Calculated properties

Task: estimate the HSE06 result for WIr3Co2 (C2/m).
Answer: calculated band gap Eg 0.00 eV

Task: estimate the r²SCAN+D3(BJ) result for the (0001) surface plane of Sr3IrN3 (strontium iridium nitride) (P63/m, hexagonal) (10.5 Å film).
Answer: calculated band gap Eg 0.00 eV

Task: estimate the PBEsol result for the (11-20) surface of BaCuTeO6 (P312) (10.3 Å film).
Answer: calculated band gap Eg 0.00 eV

Task: estimate the optB88-vdW result for Ti2B (C2/m).
Answer: calculated band gap Eg 0.00 eV

Task: estimate the WC result for the (0 1 0) surface plane of Al5P3As2 (Cm, monoclinic) (5.9 Å film).
Answer: calculated band gap Eg 0.35 eV

Q: What does HISS give for the (11-20) surface plane of Au2InSn intermetallic (R3m, rhombohedral) (4.0 Å film)?
A: The calculated band gap Eg is 0.00 eV.

Q: What does optB88-vdW give for the (001) surface of SrAg2GeS4 (I222) (11.4 Å film)?
A: The calculated band gap Eg is 0.99 eV.
In experiments on bulk SrAg2GeS4 (tetragonal Ag2BaGeS4 type, I-42m), the band gap is 1.73 eV (powder, diffuse reflectance).

Task: estimate the PBEsol result for the (0 0 1) surface plane of Ba2Cu4Zn5 intermetallic (C2/m, monoclinic) (12.4 Å film).
Answer: calculated band gap Eg 0.00 eV

Task: estimate the LDA result for a (111) film of Cu3Sn (about 9 Å thick, with Pt for the outermost Sn).
Answer: calculated band gap Eg 0.00 eV

Task: estimate the PBEsol+D3(BJ) result for the (010) surface of CaCuBi (Pnma) (6.9 Å film).
Answer: calculated band gap Eg 0.22 eV

Q: What does HSE06 give for the (100) surface of Fe2Pt2Ni5 (C2/m) (12.0 Å film)?
A: The calculated band gap Eg is 0.00 eV.

Q: What does HSE06 give for the (1 1 0) surface plane of Ti3TaMn2 intermetallic (P4/mmm, tetragonal) (8.4 Å film)?
A: The calculated band gap Eg is 0.00 eV.